Calculated properties

Q: What does rVV10 give for aluminum tungstate [Pbcn]?
A: The calculated minimum direct band gap is 4.43 eV.

Task: estimate the HSE06, corrected for spin-orbit coupling result for wolframite-type magnesium tungstate.
Answer: calculated minimum direct band gap 5.03 eV
In experiments on it, the band gap is 4.06 eV (wolframite, monoclinic).

Q: What does r2SCANh give for Tl2CeP2S7 [P2_1/c] (structure relaxed with r2SCAN+rVV10)?
A: The calculated minimum direct band gap is 2.69 eV.

Q: What does QSGW give for AlSb [F-43m] (on the r2SCAN+rVV10 structure)?
A: The calculated minimum direct band gap is 2.74 eV.
In experiments on it, the smallest direct gap is 2.3 eV (zincblende, 0 K, at zone centre).

Task: estimate the B3LYP result for c-zirconium(IV) nitride [I-43d] (at the r2SCAN geometry).
Answer: calculated minimum direct band gap 2.04 eV
As measured, Zr3N4 (I-43d) has a band gap of 1.6 eV (cubic (c-Zr3N4)).

Q: What does DD-RSH-CAM give for rock-salt sodium chloride (at the r2SCAN geometry)?
A: The calculated minimum direct band gap is 9.03 eV.
As measured, it has a band gap of 9.0 eV.

Q: What does r2SCANh give for P2Se5 [P21/c]?
A: The calculated minimum direct band gap is 2.19 eV.

Task: estimate the LC-ωPBE result for Pb4Ga4GeS12 [P-42_1c] (at the r2SCAN geometry).
Answer: calculated minimum direct band gap 7.83 eV
In the lab, it shows a band gap of 2.28 eV (optical absorption edge).

Task: estimate the AM05 result for beta-magnesium molybdate [C2/m].
Answer: calculated minimum direct band gap 3.79 eV
Experimentally, MgMoO4 (C2/m) has an optical gap of 4.97 eV (the energy at which the edge's Urbach tails converge, from 100 to 500 K, by optical absorption, on a single crystal).

Task: estimate the r2SCAN0 result for Li2In2SiSe6 [Cc] (structure relaxed with r2SCAN+rVV10).
Answer: calculated minimum direct band gap 3.38 eV
In the lab, it shows a band gap of 2.54 eV (powder).

Task: estimate the G0W0 from r2SCAN result for zero-dimensional perovskite tetracesium lead hexabromide (structure relaxed with r2SCAN+rVV10).
Answer: calculated minimum direct band gap 6.20 eV
In the lab, Cs4PbBr6 (R-3c) shows an optical gap of 3.6 eV (powder, 295 K, diffuse reflectance).

Q: What does optB86b-vdW give for dysprosium oxide [Ia-3] (remark: 4f levels left out)?
A: The calculated minimum direct band gap is 3.96 eV.
Measurements on it find a band gap of 4.9 eV (optical edge).

Q: What does r2SCAN+rVV10 give for chromium(II) orthosilicate [Fddd]?
A: The calculated minimum direct band gap is 2.38 eV.

Q: What does PBE0 give for orthorhombic SiSe2 [Ibam]?
A: The calculated minimum direct band gap is 4.23 eV.

Task: estimate the HSE06, corrected for spin-orbit coupling result for rock-salt SrTe [Fm-3m].
Answer: calculated minimum direct band gap 3.03 eV
Experimentally, it has a smallest direct gap of 3.6 eV (optical spectroscopy).

Task: estimate the HSE06 hybrid DFT result for AuTeI [P2_1/c].
Answer: calculated minimum direct band gap 1.68 eV
In the lab, it shows an optical gap of 0.9 eV (approximate value, spectral reflectance).